Calculated properties

HSE06 gives CsInH4 [F-43m] a computed E_g of 5.36 eV.

HSE06 gives HfTa3Cr8 [P-4m2] a computed E_g of 0.00 eV.

LDA gives Na2PtSe2 [Cmc21] a computed E_g of 0.74 eV.

HSE06 gives LaAg4 [I4/mmm] a computed E_g of 0.00 eV.

LDA gives InCl2Br [C2/m] a computed E_g of 2.87 eV.

PBEsol gives CuAlS2 [P63/mmc] a computed E_g of 1.29 eV. When CuAlS2 (I-42d) is measured, the band gap is 3.5 eV (optical absorption and thermoreflectance).

PBEsol gives MgZn4Se3Te2 [R3m] a computed E_g of 0.75 eV.

HSE06+D3(BJ) gives Pt5S3Se5Te2 [P3m1] (-3% biaxial strain in the (0001) plane, other dimensions held) (remark: doubtful: it relaxed to a cell whose proportions differ from the given one's by over 8%) a computed E_g of 0.00 eV.

HSE06 gives Mg3PtAu2 [P4/mmm] a computed E_g of 0.00 eV.

LDA gives SbNO [Cc] a computed E_g of 1.19 eV.

HSE06 gives TaPt [R-3m] a computed E_g of 0.00 eV. In experiments on TaPt (phase not stated), the band gap is 0 eV (a metal, no gap).

optB88-vdW gives TiNbMoCu [F-43m] (+1% biaxial strain in the (001) plane) a computed E_g of 0.00 eV.

HSEsol+SOC gives Au2Ag5 [C2/m] a computed E_g of 0.00 eV.

HSE06+D3(BJ) predicts that SiSe2 [P-3m1] has a computed E_g of 1.04 eV. Measurements on SiSe2 (phase not stated) find a band gap of 2.4 eV.

r2SCAN gives Cs3AgTe [P63/m] (-0.5% uniaxial strain along [0001]) a computed E_g of 0.00 eV.

M06-SX gives LiYAuIn [F-43m] a computed E_g of 0.15 eV.